Calculated properties

At the r2SCAN level, Mn3Ga9Si (P63/mmc) shows a density of 6.94 g/cm³, an energy above competing phases of 101 meV/atom, a cohesive energy of 3.13 eV/atom and a states at Fermi level of 0.41 per eV per atom.
At the r2SCAN level, CdCuSm (P-62m) (remark: 4f levels left out) shows a calculated band gap of 0.00 eV.
According to r2SCAN, Ni5Y2Si3 (Ibam) (remark: the magnetic order is undecided) has a largest atomic moment of 0.17 μB, a magnetisation of 0.00 T, a size of the spin polarisation at Fermi level of 0.00 % and a lead of parallel spins over the best other order of -1 meV per magnetic atom.
According to a hydrogen-like model (on r2SCAN's band mass), interstitial H in Hg2Ge2AsP3 (C2) (remark: a hydrogen-like estimate) has a defect's donor level by HSE06, below the conduction-band bottom of 0.00 eV and a defect's deepest level by HSE06, from the nearer band edge of 0.00 eV.
At the r2SCAN level, a (010)-oriented Ti4N surface (Pmna) (remark: on (010), next to Ti) shows a barrier to splitting adsorbed H2O in r2SCAN of 0.17 eV, an energy of H2O's fragments side by side in r2SCAN of -3.66 eV and a transition-state energy for splitting H2O in r2SCAN of -1.071 eV.
At the HSE06+D3 level, ZrS2 (P-3m1) shows a net moment of 0.00 μB/atom.
According to r2SCAN, a (100)-oriented In4CdCu surface (P4/mcc) has a surface energy of 0.52 J/m2.
When ScCeSi (P-1) is measured, the ordered moment is 1.51 μB (for Ce, 1.5 K, neutron powder diffraction). According to r2SCAN+rVV10, ScCeSi (I4/mmm) has a largest atomic moment of 1.19 μB, a magnetisation of 0.33 T, a size of the spin polarisation at Fermi level of 84 % and a lead of parallel spins over the best other order of 66 meV per magnetic atom.